First-principles data

(11-20) ZnHfN₂ surface [P3m1], 4.8 Å film; r2SCAN; electron affinity: 2.30 eV
AgAsS [Pnma], Bi replacing As (BiAs), 1 in 8; HSEsol; theoretical widest gap near the Fermi level: 0.465 eV; theoretical gap between filled and empty levels: 0.465 eV
Nb₆InS₈ [P3], neutral S-on-Nb antisite (SNb) (site 1 of 2), 30-atom cell; r2SCAN; mean outward shift of the defect site's first shell of neighbours: 0.098 Å; largest shift of a host atom: 0.365 Å
Li2ZrO3 [Cmmm], (100) surface, 4.2 Å film; HSEsol; theoretical smallest direct gap: 5.718 eV [experiment: bulk Li2ZrO3 (C2/c): smallest direct gap 5.5 eV (powder, UV-vis diffuse reflectance)]